Within r2SCAN+rVV10, La5ZnSe4 (I4/mmm) is found to have a principal EFG component V_zz at the Zn site of -5.73 ×10²¹ V/m², a η_Q(Zn) of 0.00, an abs(C_Q) for Zn of 16.9 MHz and a max. NQR freq. (Zn) of 5.07 MHz.

CuO3Se (Pbca, No. 61) was studied in r2SCAN meta-GGA, where its net spin moment equals 0.00 μ_B/atom. In the lab, CuO3Se (Pnma) shows a saturation moment per atom of 0.16 μB (powder, SQUID magnetometry in 1 T).

F6MoTl3 (R-3m, No. 166) was studied in r2SCAN+U, where its minimum Mo–F interatomic distance equals 2.06 Å and its minimum Tl–F interatomic distance equals 2.57 Å.

Na6SnI8 (Fm-3m) was studied in HSE06 hybrid DFT, where its computed min. direct gap equals 3.58 eV, its computed SOC-corrected band gap equals 3.26 eV and its computed direct gap E_g,dir with spin-orbit coupling included equals 3.46 eV.

BiPSn (C2/m, No. 12) was studied in r2SCAN+rVV10, where its heat of formation equals 0.06 eV/atom.

Within r2SCAN meta-GGA, B4Co4Hf (P42/n, No. 86) is found to have a magnitude of the spin contribution to the cobalt magnetic moment in the presence of SOC of 0.63 μB.

Within r2SCAN with spin–orbit coupling, C4H8AgNO3S2 (P21/c, No. 14) is found to have a spin splitting of the valence band of 0.00 meV, a spin-splitting coefficient α_VB of 0.00 eV Å, a CB spin splitting of 0.00 meV and a spin-splitting coefficient α for conduction electrons of 0.00 eV Å.

Within r2SCAN+rVV10, C4H10Cl2CuN2O4 (C2/c, No. 15) is found to have an energy above the convex hull of 123 meV atom⁻¹, an E_coh of 4.22 eV/atom and a ρ of 2.10 g cm⁻³.